DFT results

r²SCAN+rVV10 gives a neutral Vac(Al) center (3-fold site) in Al3Co in P-3m1 (36-atom cell) a density of states within about 0.4 eV of the Fermi level of 0.472 states/eV per atom, a spin polarisation near the Fermi level of -26.72 %, a net spin moment of the cell of 8.904 μB and a largest spin moment on one atom of 1.365 μB.
PBE0@PBE predicts that a 2D slab of GaSe (gallium selenide) has an ionization potential of 6.50 eV.
When bulk LaCo2AsN (Cmcm) is measured, the band gap is 0 eV (metallic, no gap). r2SCAN meta-GGA predicts that the (100) surface of LaCo2AsN in Cmcm (3.7 Å film) has a calculated band gap of 0.00 eV.
PET-MAD-S 1.6 (machine-learned potential) gives a neutral Ba(Rh) center (5-fold site) in Rh6BaGe4 in P-6m2 (33-atom cell, from the pure elements) a defect formation energy of 4.02 eV.
rVV10 gives a slab model of the (001) surface of SnCaBa (about 10 Å thick, with Mg for the outermost Ba) a work function of 3.31 eV.
r²SCAN+rVV10 gives a Zn(Ge) center in Co2MnGe in Fm-3m (1 in 8) a density of states within about 0.4 eV of the Fermi level of 0.446 states/eV per atom, a spin polarisation near the Fermi level of 45.62 %, a net spin moment of the cell of 38.55 μB and a largest spin moment on one atom of 3.182 μB.
r2SCAN meta-GGA gives Hf substituting for Yb in YbH2O2Cl in P21/m (8.33% Hf) a lattice constant a of 6.182 Å, a lattice constant b of 3.538 Å, a lattice constant c of 6.598 Å, a mean distance from the doped site to its 6 nearest neighbours of 2.185 Å and a change in volume per atom of -0.402 %.
HSE06 hybrid DFT predicts that LaY5N6 in C2/m has a calculated widest gap near the Fermi level of 1.070 eV and a calculated gap between filled and empty levels of 1.070 eV.
r2SCAN meta-GGA predicts that Au4Y2Mg3 in P-3m1 has a volume of 21.0 Å³ per atom.
mBEEF gives a Ru(Ir) center in IrP2 (iridium diphosphide) in P21/c (1 in 12) (remark: doubtful: it includes the strain energy of another functional's geometry) a substitution energy of 0.96 eV.
r2SCAN meta-GGA predicts that a Fe(Si) center in Ni2HfSi2 in I4/mmm (1 in 10) has a density of states within about 0.4 eV of the Fermi level of 0.588 states/eV per atom, a spin polarisation near the Fermi level of -6.71 %, a net spin moment of the cell of 3.602 μB and a largest spin moment on one atom of 2.813 μB.
LAK gives a neutral O(i) center in InCu2ScO4 in R-3m (32-atom cell) (remark: doubtful) a net spin moment of the cell of 2 μB.
WC gives AlLa2Si(100) in P21/m (11.7 Å film) a density of states within about 0.2 eV of the Fermi level of 1.215 states/eV per atom.
HSE06 hybrid DFT predicts that ordered Mg0.2Cd0.8O in I-4 has a mean electron mass of 0.22 electron masses.
Measurements on Li (phase not stated) find a work function of 2.9 eV (polycrystal, flagged as not well substantiated, field emission). TASK gives 9R lithium(0001) (5.0 Å film) (remark: doubtful) a work function of 3.28 eV.
DFT (PBEsol) predicts that Rb substituting for Sr in scheelite-type SrMoO4 in I41/a (1 in 4) (remark: doubtful: it relaxed to a cell whose proportions differ from the given one's by over 8%) has a net spin moment of the cell of 0.999 μB and a largest spin moment on one atom of 0.081 μB.
r²SCAN+SOC predicts that MoTa3 in Pmma has a density of states within about 0.2 eV of the Fermi level of 0.883 states/eV per atom.
DFT (PBEsol) gives Al5NiPt3(11-20) in P3m1 (8.3 Å film) a surface energy of 1.50 J/m².
PET-OMAD-S (machine-learned potential) predicts that Pd3Pt2Y(0001) in R-3m (21.1 Å film) has a surface energy of 1.42 J/m².
LAK gives GaAl2B2P3N2 in Imm2 (remark: doubtful: it includes the strain energy of another functional's geometry) an energy of formation of -0.22 eV per atom.
DFT (PBEsol) predicts that a neutral Vac(S) center (site 2 of 2) in ordered ZnS0.5Te0.5 in R3m (32-atom cell, from the pure elements) has a defect formation energy of 3.59 eV.
HSE06 hybrid DFT gives Sr2In3GaS8 in P222 a median energy of the optical transitions of 7.138 eV and an energy of mixing from SrIn2S4 and SrGa2S4 in the I422 structure of 6.969 meV/atom.
r2SCAN meta-GGA predicts that Zn substituting for Ga in In2GaSb3 in C2/m (1 in 4) has a substitution energy of 0.19 eV.
r²SCAN+SOC predicts that RhLaGe(11-20) in P63/mmc (4.2 Å film) has a work function of 3.73 eV.